{"formula": "SnAu2Sr3", "sg": "No. 123", "xc": "DFT (r2SCAN)", "lattice parameter a [angstrom]": 3.845, "unit-cell parameter c [angstrom]": 11.89, "volumetric mass density [g/cm3]": 7.325, "mean nearest-neighbor separation [angstrom]": 3.340, "shortest interatomic contact [angstrom]": 3.309}
{"formula": "HgNaRb2F6", "sg": "No. 87", "case": "Ba_Rb center, 1/6 substitution", "xc": "DFT (PBEsol)", "lattice parameter a [angstrom]": 6.255, "unit-cell parameter c [angstrom]": 8.730, "mean dopant–neighbour distance over the 12 closest atoms [angstrom]": 2.996, "relative change in mean atomic volume [%]": 0.499}
{"formula": "AlPtFeHf", "sg": "No. 216", "xc": "DFT (r2SCAN)", "lattice parameter a [angstrom]": 6.238}
{"formula": "LaMg3Ca2", "sg": "No. 123", "case": "Sr_La center, 1/4 substitution", "xc": "DFT (r2SCAN)", "lattice parameter a [angstrom]": 3.944, "unit-cell parameter c [angstrom]": 12.30, "mean dopant–neighbour distance over the 14 closest atoms [angstrom]": 3.763, "relative change in mean atomic volume [%]": 1.311}
{"formula": "Pt4BaSi4", "sg": "No. 87", "xc": "DFT (r2SCAN)", "lattice parameter a [angstrom]": 8.503, "unit-cell parameter c [angstrom]": 4.604, "volumetric mass density [g/cm3]": 10.28, "mean nearest-neighbor separation [angstrom]": 2.496, "shortest interatomic contact [angstrom]": 2.398}
{"formula": "L10 NiPt", "sg": "P4/mmm", "xc": "DFT (PBEsol)", "lattice parameter a [angstrom]": 2.681, "unit-cell parameter c [angstrom]": 3.569, "volumetric mass density [g/cm3]": 16.42, "mean nearest-neighbor separation [angstrom]": 2.604, "avg. distance from Ni to its 12 NNs [angstrom]": 2.630}
{"formula": "AlPSe3", "sg": "No. 12", "case": "As_P center, 1/6 substitution", "xc": "r2SCAN+D3(BJ)", "lattice parameter a [angstrom]": 17.05, "lattice parameter b [angstrom]": 3.470, "unit-cell parameter c [angstrom]": 10.05, "mean dopant–neighbour distance over the 3 closest atoms [angstrom]": 2.438, "relative change in mean atomic volume [%]": 0.548}
{"formula": "PtIn6", "sg": "P4/mmm", "xc": "DFT (r2SCAN)", "lattice parameter a [angstrom]": 4.595, "unit-cell parameter c [angstrom]": 8.111}
{"formula": "LaInO3", "sg": "P63/mmc", "case": "Y substituting for La, 1 in 6", "xc": "DFT (r2SCAN)", "lattice parameter a [angstrom]": 3.797, "unit-cell parameter c [angstrom]": 12.35, "mean dopant–neighbour distance over the 6 closest atoms [angstrom]": 2.304, "relative change in mean atomic volume [%]": -1.787}
{"formula": "Ge2AlTaO6", "case": "Cu_Ge center in a sheet, 1/6 substitution", "xc": "DFT (r2SCAN)", "lattice parameter a [angstrom]": 4.999, "thickness d from the bottommost to the topmost atom [angstrom]": 4.080, "mean dopant–neighbour distance over the 3 closest atoms [angstrom]": 1.902, "areal strain based on area per atom [%]": 1.426}
{"formula": "Ge2Sb4SeTe7", "sg": "No. 8", "case": "Sn_Sb center (site 1 of 4), 1/12 substitution", "xc": "r2SCAN+rVV10", "lattice parameter a [angstrom]": 7.278, "lattice parameter b [angstrom]": 4.217, "unit-cell parameter c [angstrom]": 27.74, "mean dopant–neighbour distance over the 6 closest atoms [angstrom]": 3.109, "relative change in mean atomic volume [%]": -0.606}
{"formula": "zinc blende indium monophosphide", "case": "Pd_In center, 1/16 substitution", "xc": "DFT (r2SCAN)", "lattice parameter a [angstrom]": 5.874, "mean dopant–neighbour distance over the 4 closest atoms [angstrom]": 2.371, "relative change in mean atomic volume [%]": -1.569}
{"formula": "Lu2O2S (lutetium oxysulphide)", "sg": "No. 164", "case": "Cl_O center, 1/12 substitution", "xc": "DFT (r2SCAN)", "lattice parameter a [angstrom]": 3.757, "unit-cell parameter c [angstrom]": 6.502, "mean dopant–neighbour distance over the 4 closest atoms [angstrom]": 2.527, "relative change in mean atomic volume [%]": 3.489}
{"formula": "Na3Ba3As2Bi", "case": "thin (10-10)-oriented layer, ~7 Å thick, indexed on the ordered crystal's axes", "xc": "DFT (PBEsol)", "lattice parameter a [angstrom]": 4.853, "lattice parameter b [angstrom]": 8.172, "mean nearest-neighbor separation [angstrom]": 3.040, "thickness d from the bottommost to the topmost atom [angstrom]": 5.992}
{"formula": "La8SbP3Te4", "sg": "R-3m", "case": "Se substituting for P, 1 in 6", "xc": "DFT (r2SCAN)", "lattice parameter a [angstrom]": 8.898, "unit-cell parameter c [angstrom]": 22.38, "mean dopant–neighbour distance over the 6 closest atoms [angstrom]": 3.103, "relative change in mean atomic volume [%]": 0.202}
{"formula": "ScY2MgC", "sg": "No. 123", "xc": "DFT (r2SCAN)", "lattice parameter a [angstrom]": 5.043, "unit-cell parameter c [angstrom]": 4.531}
{"formula": "ThNa2Rb2O4", "sg": "No. 12", "case": "Pb_Na center, 1/6 substitution", "xc": "DFT (r2SCAN)", "lattice parameter a [angstrom]": 13.29, "lattice parameter b [angstrom]": 3.710, "unit-cell parameter c [angstrom]": 9.155, "mean dopant–neighbour distance over the 4 closest atoms [angstrom]": 2.362, "relative change in mean atomic volume [%]": 3.218}
{"formula": "Rh3Ta", "case": "thin (0001)-oriented layer, ~11 Å thick", "xc": "DFT (PBEsol)", "lattice parameter a [angstrom]": 5.457, "mean nearest-neighbor separation [angstrom]": 2.622, "thickness d from the bottommost to the topmost atom [angstrom]": 8.775}
{"formula": "ZrSe2", "sg": "Pca21", "measured": "ZrSe2 (hexagonal, P-3m1): density 5.48 g/cm³", "xc": "DFT (r2SCAN)", "lattice parameter a [angstrom]": 6.732, "lattice parameter b [angstrom]": 6.424, "unit-cell parameter c [angstrom]": 6.483, "volumetric mass density [g/cm3]": 5.903, "mean nearest-neighbor separation [angstrom]": 2.656, "shortest interatomic contact [angstrom]": 2.606}
{"formula": "Al3Sc4YN8", "sg": "No. 160", "case": "As_N center (site 7 of 8), As doping level: 3.12%", "xc": "DFT (r2SCAN)", "lattice parameter a [angstrom]": 3.159, "unit-cell parameter c [angstrom]": 61.27, "mean dopant–neighbour distance over the 6 closest atoms [angstrom]": 2.434, "relative change in mean atomic volume [%]": 4.087}
{"formula": "Al4AsSb3", "sg": "No. 156", "xc": "hybrid DFT (HSE06)", "lattice parameter a [angstrom]": 4.266, "unit-cell parameter c [angstrom]": 14.05, "volumetric mass density [g/cm3]": 4.109, "mean nearest-neighbor separation [angstrom]": 2.589, "shortest interatomic contact [angstrom]": 2.480}
{"formula": "Mg2FeTaO6", "sg": "R3", "case": "Cl substituting for O (site 1 of 2), 4.17% Cl", "xc": "DFT (r2SCAN)", "remark": "not the ground state", "lattice parameter a [angstrom]": 5.185, "unit-cell parameter c [angstrom]": 14.11, "mean dopant–neighbour distance over the 4 closest atoms [angstrom]": 2.379, "relative change in mean atomic volume [%]": 3.796}
{"formula": "Nb3S4", "sg": "P63/m", "case": "Zn substituting for Nb, 1 in 12", "xc": "DFT (r2SCAN)", "lattice parameter a [angstrom]": 9.625, "unit-cell parameter c [angstrom]": 3.426, "mean dopant–neighbour distance over the 8 closest atoms [angstrom]": 2.714, "relative change in mean atomic volume [%]": 1.465}
{"formula": "Bi5SbS4Te5", "sg": "No. 156", "case": "P_S center (site 2 of 4), P doping level: 25%", "xc": "r2SCAN+D3(BJ)", "lattice parameter a [angstrom]": 4.183, "unit-cell parameter c [angstrom]": 29.28, "mean dopant–neighbour distance over the 3 closest atoms [angstrom]": 2.755, "relative change in mean atomic volume [%]": -2.681}
{"formula": "Yb9Si13Ge2", "sg": "No. 146", "case": "dopants on mutually distant sites", "xc": "DFT (r2SCAN)", "lattice parameter a [angstrom]": 11.46, "unit-cell parameter c [angstrom]": 12.48, "closest separation of the Ge atom pair [angstrom]": 4.158}
{"formula": "Al3CuAg3", "sg": "No. 107", "xc": "DFT (r2SCAN)", "lattice parameter a [angstrom]": 2.976, "unit-cell parameter c [angstrom]": 24.43, "volumetric mass density [g/cm3]": 7.185, "mean nearest-neighbor separation [angstrom]": 2.692, "shortest interatomic contact [angstrom]": 2.489}
{"formula": "Ga4Ag5", "sg": "No. 139", "xc": "DFT (r2SCAN)", "lattice parameter a [angstrom]": 10.02, "unit-cell parameter c [angstrom]": 3.106, "volumetric mass density [g/cm3]": 8.721, "mean nearest-neighbor separation [angstrom]": 2.817, "shortest interatomic contact [angstrom]": 2.815}
{"formula": "Rh2PdCu9", "sg": "P4/mmm", "case": "Ni substituting for Cu (site 3 of 4), 1 in 36", "xc": "DFT (r2SCAN)", "lattice parameter a [angstrom]": 3.648, "unit-cell parameter c [angstrom]": 11.00, "mean dopant–neighbour distance over the 12 closest atoms [angstrom]": 2.568, "relative change in mean atomic volume [%]": -0.181}
{"formula": "Ni7Sc3B2", "sg": "No. 12", "case": "Co_Ni center (site 3 of 3), 1/21 substitution", "xc": "DFT (PBEsol)", "lattice parameter a [angstrom]": 8.416, "lattice parameter b [angstrom]": 4.864, "unit-cell parameter c [angstrom]": 7.433, "mean dopant–neighbour distance over the 2 closest atoms [angstrom]": 1.981, "relative change in mean atomic volume [%]": -0.141}
{"formula": "TiMoN", "sg": "P4/nmm", "case": "Sb substituting for Mo, 1 in 8", "xc": "DFT (r2SCAN)", "lattice parameter a [angstrom]": 3.040, "unit-cell parameter c [angstrom]": 7.786, "average distance from the dopant site to its nearest neighbor [angstrom]": 2.191, "relative change in mean atomic volume [%]": 1.262}
{"formula": "Ba5Ta4O15", "sg": "P-3m1", "measured": "a = 5.79, c = 11.802 Å (powder XRD)", "xc": "DFT (r2SCAN)", "lattice parameter a [angstrom]": 5.800, "unit-cell parameter c [angstrom]": 11.85}
{"formula": "Mo4S5Se2Te", "sg": "No. 156", "xc": "r2SCAN+D3(BJ)", "lattice parameter a [angstrom]": 3.244, "unit-cell parameter c [angstrom]": 25.43}